Formula & Space group & System & Theory & Remark & Result & measured \\
\hline
rhombohedral B2 Mg1 O6 Zr1 & R3̄ & - & MACE-MPA-0 (machine-learned potential) & - & incompressibility 131 GPa & - \\
Hf1 Se6 Ti1 Zr1 & - & free-standing 2D crystal, isotropic in-plane strain of +1.2% & DFT-PBEsol & - & electron affinity (EA) 5.35 eV & - \\
tetragonal Al2 Ba1 O6 Pb1 & P4/mmm & - & DFT-PBEsol & - & atomic volume 11.2 A^3/atom & - \\
AsPSeTe2 & R3m & - & PET-OMAD-S+D3(BJ) (machine-learned potential) & - & Voigt–Reuss–Hill shear modulus 25.55 GPa; E_Hill 66.48 GPa; elastic constant C11 98.76 GPa; elastic constant C12 35.46 GPa; elastic constant C13 42.94 GPa; elastic constant C33 67.06 GPa & - \\
orthorhombic Be1 Br1 I1 & Ima2 & - & r2SCAN+D3(BJ) & - & maximum first-shell bond length around iodine 2.415 Å & - \\
cubic Bi1 O6 Pb2 Sc1 & Fm3̄m & - & DFT-HSE06 & - & calculated E_gap 3.24 eV & - \\
hexagonal Al1 B1 Ba1 F2 O3 & P6̄2c & uniaxially strained by +0.75% along [0001] & DFT-PBEsol & - & me* 0.45 m_0 & - \\
trigonal ordered ReS₁.₅Se₀.₅ & P3m1 & - & rVV10 & - & heat of formation -0.28 eV atom⁻¹ & - \\
Ge3Si & P-6m2 & -3% uniaxial strain along [0001] & HSEsol & - & calculated E_gap 0.50 eV & - \\
cubic Y₂O₃ & - & - & HSE06@PBE & - & calculated Eg^dir 5.823 eV & band gap = 5.6 eV (approximate) \\
orthorhombic Ca1 O6 Sn1 Zr2 & Pmm2 & - & HSE06@PBE & - & calculated Eg^dir 4.194 eV & - \\
tetragonal Hf1 O4 V1 & P4̄m2 & - & DFT-PBEsol & doubtful & average nearest-neighbour interatomic distance 1.975 Å & - \\
cubic Hf2 N4 Si1 & Fd3̄m & - & DFT-r2SCAN & - & longitudinal sound velocity vl (polycrystalline) 7.196 km s⁻¹; transverse acoustic velocity vT in polycrystalline form 4.213 km s⁻¹; θD from the mean sound velocity 617.0 K & - \\
cubic Hf2 K1 La1 O6 & Fm3̄m & - & DFT-r2SCAN & - & me* 3.66 m_0 & - \\
delafossite LuAgO₂ & R3̄m & uniaxially strained by +0.5% along [112̄0] & DFT-PBEsol & - & calculated Eg^dir 2.973 eV & - \\
orthorhombic Si4 Ti1 V2 W1 & Pmm2 & - & DFT-PBEsol & - & atomic volume 13.6 A^3/atom & - \\
rhombohedral Ge2 Pb1 Si1 & R3m & - & PW91 & - & electronic density of states near the Fermi level (within about 0.2 eV) 0.160 states/eV per atom; ⟨vF⟩ 6.083 10⁵ m/s & - \\
trigonal As2 Ga2 In1 Sb1 & P3m1 & - & MACE-MPA-0 (machine-learned potential) & - & lowest optical phonon frequency at Γ (imaginary shown as negative) 41.56 cm-1 & - \\
tetragonal As1 Ba1 Ni2 Sb1 & I4mm & - & DFT-r2SCAN & doubtful: it includes the strain energy of another functional's geometry & heat of formation -0.63 eV atom⁻¹ & - \\
hexagonal Pd2 Si1 & P6̄2m & P = 2.5 GPa & PET-OMat-S (machine-learned potential) & - & atomic volume 14.2 A^3/atom & Pd2 Si1 (P-62m) at ambient pressure: volume = 13.94 Å³/atom (diffraction) \\
orthorhombic Ge2 O6 Sn1 & C222 & - & rigid-ion Morse (force field) & - & atomic volume 19.2 A^3/atom & - \\
GaB3N2P2 & Imm2 & +1.6% biaxial strain in the (010) plane & GFN1-xTB (tight binding) & - & calculated Eg^dir 1.348 eV & - \\
β-Sn3N4 & P63/m & +2% uniaxial strain along [0001], other dimensions held & CHGNet 0.3.0 (machine-learned potential) & - & strain-induced change in total energy 2.484 meV atom⁻¹; axial stress under uniaxial loading (tensile positive) 2.425 GPa & - \\
trigonal O8 Si3 Ti1 & P3m1 & - & DFT-PBEsol & doubtful & me* 4.38 m_0 & - \\
monoclinic Al1 As1 In2 Sb2 & Cm & - & SevenNet-0 (machine-learned potential) & - & atomic volume 31.9 A^3/atom & - \\
MgZnO2 & P4/mmm & +1.5% biaxial strain in the (001) plane, other dimensions held & GW (G₀W₀@PBE) & - & calculated E_gap 3.07 eV & Mg0.5Zn0.5O (alloy): band gap = 4.5 eV (film, metastable solid solution) \\
hexagonal-diamond Ge & - & P = 3 GPa & DFT-PBEsol & - & lattice parameter a 3.942 Å; lattice constant c 6.497 Å; crystallographic density Dx 5.518 g/cc; average nearest-neighbour interatomic distance 2.418 Å; distance from germanium to the closest atom in its first coordination shell 2.418 Å; maximum first-shell bond length around germanium 2.431 Å & Ge (P63/mmc): a = 3.986, c = 6.577 Å (nanostructure, synchrotron X-ray diffraction); Ge (diamond cubic, Fd-3m) at ambient pressure: density = 5.323 g/cm³ (293 K) \\
AgTe & Pnma & - & DFT-PBE & - & atomic volume 27.3 A^3/atom & volume = 25.74 Å³/atom (diffraction) \\
cubic Al2 Pt1 & Fm3̄m & using the PtIn₂ cell parameters & DFT-PBEsol & - & average nearest-neighbour interatomic distance 2.754 Å; mean distance d_avg of the 4 nearest atoms from the Al site 2.754 Å & - \\
tetragonal Ag1 Cu1 In8 Mn2 & P422 & - & DFT-PBE & - & atomic volume 21.3 A^3/atom & - \\
rhombohedral Al4 As7 Ga3 & R3m & ordering with R3m symmetry, 29% of pairs unlike & DFT-PBE & - & relative energy taking the R3m atomic ordering with 14% unlike-species pairs as zero 0.728 meV atom⁻¹ & - \\
Mo3ReS8 & Pmm2 & - & optB88-vdW & doubtful: it includes the strain energy of another functional's geometry & heat of formation -0.95 eV atom⁻¹ & - \\